NiCoMoSi3 (space group R3m), +1.6% biaxial strain in the (0001) plane, other dimensions held by PET-OMAD-S (machine-learned potential) -> E(ε) − E(0) 8.608 meV per atom, average of the two in-plane principal stresses (tension taken as positive) 5.953 GPa
ThAu (space group Cmcm), +3% biaxial strain in the (001) plane, other dimensions held by DFT-r2SCAN -> avg. NN distance rNN 3.057 Å, min. Au–1NN distance 2.968 Å, longest Au bond length in the first coordination shell 3.370 Å
zinc-blende indium monophosphide (space group F-43m), +2% biaxial strain in the (001) plane by PET-OMat-S+D3(BJ) (machine-learned potential) (remark: without LO-TO splitting) -> maximum zone-center phonon frequency (no LO-TO splitting) 292 cm-1; vs expt.: unstrained InP (zinc blende, F-43m): highest zone-centre phonon = 305 cm⁻¹ (single crystal, 300 K, Raman scattering)
CdPr3C (space group Pm-3m) by SevenNet-l3i5 (machine-learned potential) -> polycrystalline P-wave velocity 4.125 km/s, speed of sound (shear waves, polycrystal) 2.151 km/s, Debye temperature from elastic wave velocities 236.9 K
Y3NaS3TeSe (space group P-6) by HSE06@PBE -> calculated energy band gap 2.16 eV
RuCo (space group Pmm2) by DFT-PBE -> N(E) within ~0.2 eV of EF 1.287 states/eV per atom, spin polarization P close to the Fermi level -16.92 %, largest single-site spin moment (m_max) 0.981 μB
CuNi6Co (space group P4/mmm), +1.6% uniaxial strain along [001] by DFT-PBEsol -> V/N 10.5 Å3/atom
HfTaC (space group P3m1) by DFT-PBE -> V/N 15.1 Å3/atom
VNbTa (space group Imma), -2.25% biaxial strain in the (001) plane by DFT-PBE -> longest V bond length in the first coordination shell 2.617 Å, out-of-plane strain normal to (001) 2.531 %
Sr4ScNbSe8 (space group C2/m) by DFT-PBE -> V/N 29.4 Å3/atom
YRbOTe (space group Pmm2), -2.25% biaxial strain in the (001) plane by DFT-PBEsol -> lowest Γ-point phonon frequency excluding acoustic modes (imaginary reported as negative) 40.45 cm-1
TiSi (titanium monosilicide) (space group Cmmm) by MS2 (remark: doubtful: it includes the strain energy of another functional's geometry) -> E_f -0.45 eV/atom; vs expt.: TiSi (Pnma): formation enthalpy = -164.6 kJ/mol (298 K)
YAlO3 (space group R-3c) by DFT-PBEsol -> V/N 10.1 Å3/atom; vs expt.: YAlO3 (P63/mmc): volume = 12.34 Å³/atom (diffraction)
B2 potassium bromide, at 2 GPa by DFT-PBEsol -> average electronic part of the relative permittivity 3.109, zero-frequency electronic refractive index (directional average) 1.763, double refraction (ne − no) 0.000; vs expt.: KBr (Fm-3m) at ambient pressure: electronic permittivity = 2.34; KBr (phase not stated) at ambient pressure: refractive index = 1.56 (average index)
ordered LuTa0.5Nb0.5O4 (space group P2), -2.25% uniaxial strain along [100] by DFT-PBE -> a 4.986 Å, unit-cell parameter b 5.792 Å, c-axis lattice parameter 5.281 Å, mass per unit volume 8.201 g/cm³, avg. NN distance rNN 1.976 Å, min. Lu–1NN distance 2.190 Å
AgGaO2 (silver gallate) (space group R3m) by DFT (LDA) -> E_f -1.22 eV/atom
ZrS2 (zirconium disulphide), freestanding sheet, on the lattice of ZrSe2 by rSCAN -> ionization potential (IP) 7.09 eV
cubic barium zirconium oxide by GW (G₀W₀@PBEsol) -> calculated energy band gap 4.68 eV; vs expt.: band gap = 4.97 eV (powder, 295 K, diffuse reflectance)
PbFCl-type bismuth(III) oxybromide by DFT (LDA) -> B0 51 GPa
Al3P2As (space group Imm2), +2.4% biaxial strain in the (001) plane by DFT-PBE -> V/N 22.3 Å3/atom
InAgCoCe2 (space group Pmc21) by MACE-MPA-0 (machine-learned potential) (remark: without LO-TO splitting) -> maximum zone-center phonon frequency (no LO-TO splitting) 150 cm-1
Hg6S5Se (space group P-3m1) by MACE-MPA-0 (machine-learned potential) -> E_f 0.02 eV/atom
Sb4Bi3Br3 (space group C2/m), on the lattice of Sb4Bi3Cl3 by DFT-PBEsol -> calculated energy band gap 0.00 eV
Mg3Zn5O8 (space group P3m1), P3m1 order with 25% unlike pairs by DFT-PBEsol -> a 3.257 Å, c-axis lattice parameter 20.66 Å, mass per unit volume 4.618 g/cm³, avg. NN distance rNN 1.973 Å